DFT results

Ba2CoSbO6 in I4/mmm; HSE; calculated energy gap 2.81 eV
KCuTe2 in I-4m2; r2SCAN+rVV10; calculated energy gap 0.00 eV
ZrCuB in Cmcm; r²SCAN; calculated energy gap 0.00 eV
Sc3Al(BO3)4 in R32; GGA-PBE; calculated energy gap 3.39 eV
Sc2RhPtGe2 in Pnma; r²SCAN; calculated energy gap 0.00 eV
RbNaSe in P4/nmm; HSE; calculated energy gap 2.97 eV
Cs2TlSbCl6 in Fm-3m; r2SCAN+rVV10; calculated energy gap 1.51 eV
RbNaTl2Te4 in I422; HSE; calculated energy gap 0.54 eV
KBaCo2O4 in I-4; HSE; calculated energy gap 2.35 eV
SrCuSF in P4/nmm; HSE; calculated energy gap 2.96 eV; vs measured: band gap 3.1 eV
BaGa2SnSe6 in C2/c; HSE; calculated energy gap 0.40 eV; vs measured: BaGa2SnSe6 (trigonal, R3): band gap 1.95 eV
β-thorium tetrachloride; GGA-PBE; calculated energy gap 3.69 eV
Ca2H3Br in R-3m; r2SCAN+rVV10; calculated energy gap 0.67 eV
WMoF6 in P4/mmm; r2SCAN+U; calculated energy gap 3.29 eV
Sc2Hf2CuP4 in P-6m2; r²SCAN; calculated energy gap 0.00 eV
hexagonal lithium iodate; DD-r2SCANH with spin-orbit coupling; calculated energy gap 6.60 eV; vs measured: band gap 4.37 eV (room-temperature experimental gap)
Li7Si2O6(AsO4) in P21; HSE; calculated energy gap 6.68 eV
Rb2MgAu4Te4 in C222; r2SCAN+rVV10; calculated energy gap 1.56 eV
half-Heusler LuPtBi in F-43m; GGA-PBE; calculated energy gap 0.00 eV
Na5NpO6 in C2/m; HSE; calculated energy gap 3.25 eV
K3ZrBBr10 in R3m; r²SCAN; calculated energy gap 3.05 eV
Ca2Cd2P2Te in R-3m; HSE; calculated energy gap 1.78 eV
Cs2HgTe in Fm-3m; HSE; calculated energy gap 2.43 eV
wurtzite-stannite Cu2HgSiS4; HSE; calculated energy gap 1.64 eV
Rb3Na2Gd5O10 in P-1; r²SCAN; calculated energy gap 3.83 eV
γ-indium(III) selenide; DD-RSH-CAM with spin-orbit coupling; calculated energy gap 2.25 eV; vs measured: band gap 1.81 eV (γ)
GdSb2O4Br in P21/c; r2SCAN+rVV10; calculated energy gap 2.74 eV
half-doped LSMO in I4/mmm; r²SCAN; calculated energy gap 0.00 eV
Ag3Au5S4 in P1; HSE; calculated energy gap 1.72 eV
Cs2NaBF6 in Fm-3m; HSE; calculated energy gap 8.32 eV
antimony telluroiodide in C2/m; HSE; calculated energy gap 1.21 eV; vs measured: SbTeI (phase not stated): optical gap 1.25 eV (along c, light polarised E parallel to c)
Sr5Sn2As6 in Pbam; r2SCANh; calculated energy gap 0.81 eV